DFT results

SiC [P3m1], +2% uniaxial strain along [1-100] / Vashishta (force field) / average volume per atom 10.4 A^3/atom; vs measured: unstrained SiC (27-layer polytype, R3m): volume = 10.34 Å³/atom (diffraction)
Sn5STe4 [Imm2], -1.5% biaxial strain in the (100) plane / GGA-PBEsol / average volume per atom 29.5 A^3/atom
La₂SbSe [Fd3̄m] / PET-OMat-S (machine-learned potential) / average volume per atom 31.7 A^3/atom
Sr₃Pb₃N₂Bi₂ [P3̄m1], at 4 GPa / PET-OMat-S (machine-learned potential) / average volume per atom 26.1 A^3/atom
C₂N₄O₄S₃ [C2/c], -2% biaxial strain in the (001) plane / rVV10 / average volume per atom 14.4 A^3/atom; vs measured: unstrained C2N4O4S3 (C2/c): volume = 15.61 Å³/atom (293 K, diffraction)
ScCr₄C₄ [I4/m], -0.5% uniaxial strain along [110] / r²SCAN / average volume per atom 10.2 A^3/atom
Nb₄Sn₄BiSb₃ [I4mm] / r²SCAN / average volume per atom 22.2 A^3/atom
Ba2CuNi3P8 [P-4m2], -2.4% uniaxial strain along [110] / GAM / average volume per atom 17.6 A^3/atom
ordered Cs₁.₅Na₁.₅Bi [P3m1] / r²SCAN / average volume per atom 45.8 A^3/atom
CaNi2Sb2 [I4/mmm] / BEEF-vdW / average volume per atom 21.1 A^3/atom
ordered Sn₂HgS₁.₅Te₁.₅ [Pm], at 2 GPa / PET-OMAD-S (machine-learned potential) / average volume per atom 27.4 A^3/atom
scandium niobate [C2/c] / GGA-PBEsol / average volume per atom 10.8 A^3/atom
SrLiP [P6₃/mmc] / WC / average volume per atom 21.8 A^3/atom
WRu₂Ni [P4/mmm] / GGA-PBEsol / average volume per atom 13.2 A^3/atom
C₆H₄ClAs₃ [P1̄] / r2SCAN+D3(BJ) / average volume per atom 14.8 A^3/atom
Ag2YGaGeO6 [C2], at 6 GPa / GGA-PBEsol / average volume per atom 12.9 A^3/atom
D019 V3Sn [P63/mmc], -1% biaxial strain in the (0001) plane / SG4 / average volume per atom 14.9 A^3/atom; vs measured: unstrained V3Sn (P63/mmc): volume = 15.99 Å³/atom (diffraction)
ZnIr₂Ge [Fm3̄m] / DFT-LDA / average volume per atom 13.4 A^3/atom
LaPtSbO6 [P312] / HSE / average volume per atom 13.8 A^3/atom
Cd₃Be₂Se₄Te [R3m] / r²SCAN / average volume per atom 25.2 A^3/atom
RhPdAs [P4/nmm], +1.6% uniaxial strain along [100] / PET-OMat-S (machine-learned potential) / average volume per atom 16.0 A^3/atom
AgAl₃ [P6₃/mmc] / GGA-PBEsol / average volume per atom 17.8 A^3/atom
CsGaSe2 [C2/c] / SOGGA / average volume per atom 32.7 A^3/atom
Ba₃Ag₃Cd₂GaGe₆ [F222] / PET-OMat-S (machine-learned potential) / average volume per atom 24.3 A^3/atom
Cu2TiSeTe2 [Cmc21] / PET-OMat-S (machine-learned potential) / average volume per atom 21.4 A^3/atom
NaPdAu₃C₆N₆ [P312], at 8 GPa / r²SCAN / average volume per atom 13.9 A^3/atom
C₄H₆Cl₁₀Sn₄ [P1̄] / r2SCAN+D3(BJ) / average volume per atom 20.7 A^3/atom
Sr₂SbTaO₆ [R3̄], at 6 GPa / LAK / average volume per atom 14.1 A^3/atom
Pb₃SnSe₂Te₂ [P4/mmm] / r²SCAN / average volume per atom 31.7 A^3/atom
Sr₂Cu₃O₅ [Cmmm] / r2SCAN+SOC / average volume per atom 13.1 A^3/atom
Pb₂HfO₄ [I4/mmm] / r²SCAN / average volume per atom 15.4 A^3/atom
wurtzite AlAs [P63mc], +1% uniaxial strain along [0001] / GFN1-xTB (tight binding) / average volume per atom 21.8 A^3/atom; vs measured: unstrained AlAs (F-43m): volume = 22.67 Å³/atom (diffraction)